Calculated properties

At the PBEsol level, Cs2RuCl6 in Fm-3m (+1.5% uniaxial strain along [001]) shows a calculated energy band gap of 0.00 eV.
According to TPSS, cubic trivanadium silicide (remark: doubtful) has an electronic density of states near the Fermi level (within about 0.2 eV) of 1.506 states/eV per atom.
At the PBEsol level, tetragonal InScY₂N₄ in P4mm shows a cell volume per atom of 13.2 A^3/atom.
According to r2SCAN+D3(BJ), trigonal AlInN₂ in P3m1 (+1% equibiaxial strain in (0001)) has an orientationally averaged effective hole mass (harmonic average) of 0.498 mₑ, a ΔE vs. the undeformed cell of 2.623 meV/atom and a half-trace of the in-plane stress tensor (compression negative) of 3.238 GPa.
At the r2SCAN level, trigonal NbMoSeTe₃ in P3m1 (remark: doubtful: it includes the strain energy of another functional's geometry) shows an enthalpy of formation of -0.54 eV atom⁻¹.
At the LDA level, α-nickel sulphide shows a cell volume per atom of 12.4 A^3/atom. In experiments on it, the volume is 13.60 Å³/atom (diffraction).
At the PBEsol level, monoclinic V₄TiZrSi₁₂ in P2 (sheared by +0.75% between the [100] and [010] axes) shows an electronic density of states near the Fermi level (within about 0.4 eV) of 0.365 states/eV per atom, a ΔE vs. the undeformed cell of 0.274 meV/atom and a shear stress of 0.890 GPa.
At the HSE06 level, a two-dimensional crystal of HfSnS₂Se₂ shows a calculated energy band gap of 0.45 eV.
According to SevenNet-l3i5 (machine-learned potential), CrMnSb2 in P-3m1 has an enthalpy of formation of 0.00 eV atom⁻¹.
At the optB88-vdW level, hexagonal MoTaS₄ in P6̄m2 (at 0.5 GPa) shows a density of states at the Fermi energy of 0.425 states/eV per atom.
At the LDA level, trigonal lithium indate in P3m1 (constrained to the LiGaO₂ lattice) shows a calculated energy band gap of 0.35 eV. Experimentally, LiInO2 (I41/amd) has an optical gap of 4.0 eV (from a Tauc plot, at an unstated temperature, by diffuse reflectance, on a powder).
According to PBEsol, CdHgZn2S4 in P3m1 (+2% biaxial strain in the (0001) plane) has an orientationally averaged effective hole mass (harmonic average) of 0.370 mₑ, a ΔE vs. the undeformed cell of 5.499 meV/atom and a half-trace of the in-plane stress tensor (compression negative) of 2.090 GPa.